Computed values

Pd4Au (Immm)
functional: EAM (force field)
volume per atom: 15.2 Å3/atom

YbPtPb2 (P4/mmm)
functional: MACE-MPA-0 (machine-learned potential)
volume per atom: 24.5 Å3/atom

Ru2PtNiBa2Ge4 (No. 115), (2+2) SL
functional: SevenNet-0 (machine-learned potential)
remark: doubtful: it relaxed to a cell whose proportions differ from the given one's by over 8%
volume per atom: 21.5 Å3/atom

InPd3 (No. 221)
functional: HSE06
volume per atom: 16.0 Å3/atom

BiIn8Sb (No. 164), (1+1) SL
functional: r2SCAN
remark: doubtful: differences from other cells or methods may come from unequal k-meshes, smearings or other settings
volume per atom: 27.5 Å3/atom

Cu2La2Ba2Se3S3 (No. 2), (2+2) SL
functional: PBEsol
volume per atom: 26.7 Å3/atom

Nb2LuYO8 (No. 5), (1+1) SL
functional: PBEsol
volume per atom: 11.9 Å3/atom

Pd2Ni2TiZr (No. 35), (2+2) SL
functional: EAM (force field)
remark: doubtful: it relaxed to a cell whose proportions differ from the given one's by over 8%
volume per atom: 15.4 Å3/atom

SnAlTi6 (No. 164), (2+2) SL
functional: HSE06
volume per atom: 17.1 Å3/atom

PtNiNb2 (No. 25), (3+3) SL
functional: PBEsol
volume per atom: 14.9 Å3/atom

Cr3Si-type AuV3
functional: PBEsol
volume per atom: 13.9 Å3/atom
lab value: AuV3 (Pm-3m): volume 15.57 Å³/atom (diffraction)

RhCr2 (No. 227)
functional: HISS
volume per atom: 11.8 Å3/atom